Calculated properties

hybrid DFT (HSE06) predicts that CdN2Si [I-42d, #122] ((001) plane strained biaxially by -2.4%) has a mean atomic volume of 12 Å³/atom.
DFT (r2SCAN) gives MoO3Zn [R3c, #161] a mean atomic volume of 11 Å³/atom.
DFT (PBEsol) gives BaCrF6 [Fm-3m, #225] (parallel spin alignment) a mean atomic volume of 21 Å³/atom. In the lab, BaCrF6 (R-3m) shows a volume of 13.83 Å³/atom (diffraction).
hybrid DFT (HSE06) predicts that Br6RbV [F-43m, #216] (uniaxial strain ε = +3% along [001]) has a mean atomic volume of 37 Å³/atom.